DFT results

At the r²SCAN level, the ScTi2N3(0 1 0) surface in Immm, #71 shows a workfunction of 2.46 eV. At the r2SCAN+rVV10 level, Ni3Al2Se6 in P-3m1, #164 shows an atomic volume of 20.0 A^3/atom. At the r²SCAN level, ScHf8TiN12 in C2/m shows an atomic volume of 12.2 A^3/atom. At the r2SCAN+rVV10 level, Ba4Bi2Se in I-42d shows a mass per unit volume of 6.18 g/cm³, an energy relative to competing phases of -3 meV per atom and a cohesive energy per atom of 3.90 eV/atom. According to r²SCAN, La15Pt44B16 in P4/mmm, #123 has a bulk modulus K of 167 GPa. According to r2SCAN+rVV10, Ga2SeS in P-3m1 has a formation energy from the elements of -0.71 eV/atom. At the r²SCAN level, the A-type Sm2O3(0001) surface (remark: 4f levels left out) shows an ionization potential of 6.28 eV. In the lab, GeO2 (P42/mnm) shows a volume of 9.22 Å³/atom (diffraction). At the r²SCAN level, GeO2 in Ia-3, #206 shows an atomic volume of 13.2 A^3/atom.